formula  space group  lab value  method  result
Au$_{2}$NiMg  P4/mmm  -  r²SCAN  average interband ε₂ between 800 and 2500 nm 36
Au$_{14}$CrMg  P4/mmm  -  r²SCAN  magnitude of the Cr spin magnetic moment with spin-orbit coupling 3.83 μ_B; total spin magnetic moment with spin-orbit coupling 4.41 μB per formula unit
Li4PmHo3Se8  R-3m  -  r2SCAN shifted to the HSE06 gap  n(E ⊥ c) at 589 nm 2.71; refractive index n$_{c}$ at 589 nm 2.56
Au$_{8}$La$_{3}$Ge$_{3}$  C2/m  -  r²SCAN  calculated VBM–CBM gap 0.00 eV
Al$_{2}$Cu$_{15}$Y$_{2}$  R-3m  -  r²SCAN  free-carrier plasma frequency 4.75 eV; root-mean-square Fermi velocity 5.03 ×10⁵ m/s; ρ$_{0}$ × λ 11.8 ×10⁻¹⁶ Ω m²; minimum plasma energy ħω_p 4.61 eV; largest principal plasma frequency 4.81 eV; best-axis ρλ 11.1 ×10⁻¹⁶ Ω m²
C$_{32}$H$_{32}$N$_{2}$  P-1  -  r2SCAN+rVV10  elastic tensor component C$_{24}$ 4.2 GPa; elastic tensor component C$_{25}$ -2.9 GPa; elastic tensor component C$_{26}$ 1.0 GPa; elastic tensor component C$_{34}$ 1.6 GPa; elastic tensor component C$_{35}$ 0.7 GPa; elastic tensor component C$_{36}$ 0.1 GPa
Ti$_{4}$K$_{4}$OI$_{12}$  Cm  -  r2SCAN+U+rVV10  elastic tensor component C$_{46}$ 0.2 GPa
C$_{17}$H$_{15}$ClO$_{2}$  P2$_{1}$  -  r2SCAN+rVV10  number of electrons in occupied 2p states per C atom 2.8; occupied C 2p band center relative to the valence band maximum -5.17 eV; number of electrons in occupied 1s states per H atom 0.7; occupied H 1s band center relative to the valence band maximum -5.96 eV; number of electrons in occupied 2p states per O atom 4.5; occupied O 2p band center relative to the valence band maximum -4.02 eV
C8H8O14P2Sn4  P21/c  -  r2SCAN+rVV10 shifted to the HSE06 gap  RI at 589 nm (vibration direction 24° from a) 1.82; refractive index at 589 nm for light polarized along b 1.85; index of refraction at 589 nm for light polarized 27° from the c-axis 1.86
AlTlI$_{4}$  P2$_{1}$/c  -  r2SCAN+rVV10  hole effective mass along a direction 27° from [101] 2.2 m_0; m*$_{h}$,b 3.6 m_0; hole effective mass along a direction 10° from [10−1] 4.0 m_0
AuPdBa$_{2}$Sb$_{2}$  P-6m2  -  r2SCAN+rVV10  elastic tensor component C$_{11}$ 113 GPa; elastic tensor component C$_{12}$ 62.2 GPa; elastic tensor component C$_{13}$ 27.3 GPa; elastic tensor component C$_{33}$ 73.4 GPa; elastic tensor component C$_{44}$ 26.3 GPa
GaRu$_{4}$Ti$_{3}$  Pmmm  -  r²SCAN  number of electrons in occupied 4p states per Ga atom 2.3; occupied Ga 4p band centre relative to E$_{F}$ -3.47 eV
C$_{3}$H$_{5}$CuIN$_{3}$S  P2$_{1}$/c  -  r2SCAN+rVV10  elastic tensor component C$_{46}$ -0.5 GPa
RaIn2O4  P21/m  -  r²SCAN  hole effective mass at 10° from the a axis 2.0 m_0; m*$_{h}$,b 2.9 m_0; effective mass of holes at 10° to the ab-plane normal 3.3 m_0
SnAu$_{2}$Ag$_{5}$  Pbam  -  r²SCAN  number of electrons in occupied 4d states per Ag atom 9.9; occupied Ag 4d band centre relative to E$_{F}$ -4.85 eV; number of electrons in occupied 5d states per Au atom 9.8; occupied Au 5d band centre relative to E$_{F}$ -4.60 eV; number of electrons in occupied 5s states per Sn atom 1.7; occupied Sn 5s band centre relative to E$_{F}$ -7.55 eV
FeNbLiGe  F-43m  -  r²SCAN  first-neighbor distance r(Fe–Ge) 2.54 Å; first-neighbor distance r(Li–Nb) 2.54 Å; first-neighbor distance r(Nb–Fe) 2.54 Å
4H-Au  P6$_{3}$/mmc  Au (Fm-3m): volume 16.96 Å³/atom (diffraction)  r²SCAN  V/N 17.6 Å^3/atom
GaVNi$_{2}$  Fm-3m  -  r²SCAN  avg. Bader charge (Ni) -0.59 e; avg. Bader charge (V) 1.10 e; avg. Bader charge (Ga) 0.08 e
Ti$_{4}$CAs$_{2}$N  P-3m1  -  r²SCAN  unscreened intraband plasma energy 3.41 eV; lowest plasmon energy 21.10 eV; absorptance averaged over the solar spectrum in the opaque limit 46 %; luminous transmittance T$_{lum}$ for a 10 nm thin film 25 %; hyperbolic window width 0.00 eV; average interband ε₂ between 800 and 2500 nm 32
double perovskite OsCaSr$_{2}$O$_{6}$  -  -  r²SCAN  E$_{hull}$ 0.0 meV atom⁻¹; cohesive energy 5.59 eV atom⁻¹; volumetric mass density 6.06 g/cm^3; ΔE$_{f}$ with SOC -2.513 eV atom⁻¹
ULi$_{2}$Rb$_{2}$S$_{4}$  C2/m  -  r2SCAN+rVV10  E$_{hull}$ 0.0 meV atom⁻¹; cohesive energy 4.25 eV atom⁻¹; volumetric mass density 4.18 g/cm^3; ΔE$_{f}$ with SOC -1.671 eV atom⁻¹
NbLaNaKO$_{5}$  P4/nmm  -  r²SCAN  average electron effective mass 0.97 m_0
quadruple perovskite Ru$_{4}$Cu$_{3}$NaO$_{12}$  -  -  r2SCAN+U  highest nuclear quadrupole resonance frequency of oxygen 1.57 MHz
Au$_{2}$Ag$_{5}$Pd  Cm  -  r²SCAN  avg. Bader charge (Pd) -0.15 e; avg. Bader charge (Ag) 0.14 e; avg. Bader charge (Au) -0.29 e
Lu(HSeO$_{3}$)(SeO$_{3}$)·2H$_{2}$O  P2$_{1}$2$_{1}$2$_{1}$  -  r2SCAN+rVV10  number of electrons in occupied 4p states per Se atom 2.1; occupied Se 4p band center relative to the valence band maximum -4.56 eV; number of electrons in occupied 2p states per O atom 4.9; occupied O 2p band center relative to the valence band maximum -2.69 eV
RhY$_{3}$Te  P2$_{1}$/m  -  r2SCAN+rVV10  average interband ε₂ between 800 and 2500 nm 23
MoCrF$_{5}$  P2$_{1}$/c  -  r2SCAN+U  elastic tensor component C$_{46}$ 10.1 GPa
Al$_{6}$Y  P4/nbm  -  r²SCAN  Y 4d contribution to N(E$_{F}$) in states per eV per Y atom 0.32; Al 3p contribution to N(E$_{F}$) in states per eV per Al atom 0.13
Sr5Co2N4  P4/ncc  -  r²SCAN  m$_{e}$* (∥ ab) 1.4 m_0; conduction-band effective mass along c 1.9 m_0
Ag$_{5}$YLa$_{2}$  I4/mmm  -  r²SCAN  unscreened intraband plasma energy 3.30 eV; minimum principal-axis bare plasma energy ħω_p,min 2.87 eV; lowest plasmon energy 10.46 eV; −Re(ε)/Im(ε) at a wavelength of 633 nm 0.58; absorptance averaged over the solar spectrum in the opaque limit 40 %; luminous transmittance T$_{lum}$ for a 10 nm thin film 37 %
B19 PtV  -  -  r²SCAN  zz component of the V electric-field-gradient tensor in its principal axis system 1.71 ×10²¹ V/m²; EFG asymmetry (V) 0.95; modulus of the vanadium nuclear quadrupole coupling e²Qq/h 2.14 MHz; highest nuclear quadrupole resonance frequency of vanadium 0.415 MHz
Y3Ag2Al4  C2/m  -  r²SCAN  hyperbolic window width 0.00 eV; average interband ε₂ between 800 and 2500 nm 34